Calculated properties

Formula	Space group	Case	Method	Remark	Result	experimental value
KMgCdInSe$_{2}$S$_{2}$	C2, monoclinic	-	r²SCAN+D3(BJ)	-	ε$_{∞}$ (isotropic average) 4.858; directionally averaged long-wavelength refractive index 2.204	-
Ga3AlPAs3	Pmm2	-	DFT-PBEsol	doubtful	ε$_{∞}$ (isotropic average) 11.85; directionally averaged long-wavelength refractive index 3.442	-
KLaGeF$_{6}$	P3, trigonal	-	EV93	-	ε$_{∞}$ (isotropic average) 2.587; directionally averaged long-wavelength refractive index 1.609; signed birefringence (n$_{ε}$ − n$_{ω}$) 0.031	-
CsAg2RhF6	R-3	+1.6% uniaxial strain along [11-20]	AK13	-	ε$_{∞}$ (isotropic average) 2.644; directionally averaged long-wavelength refractive index 1.626	-
CaO	-	-	DFT (r2SCAN)	-	ε$_{∞}$ (isotropic average) 3.523; directionally averaged long-wavelength refractive index 1.877; signed birefringence (n$_{ε}$ − n$_{ω}$) 0.000	electronic permittivity 3.27, refractive index 1.837 (cubic, 293 K)
InGaAlP2As	Cm	-	r²SCAN+D4	-	ε$_{∞}$ (isotropic average) 9.325; directionally averaged long-wavelength refractive index 3.054	-
Be$_{3}$HgTe$_{4}$	P$\bar{4}$3m, cubic	(110)-plane biaxial strain: -3%	DFT (LDA)	doubtful	ε$_{∞}$ (isotropic average) 9.510; directionally averaged long-wavelength refractive index 3.084	-
ScYAl2N4	P2/m	-	DFT-PBEsol	doubtful	ε$_{∞}$ (isotropic average) 8.255; directionally averaged long-wavelength refractive index 2.873	-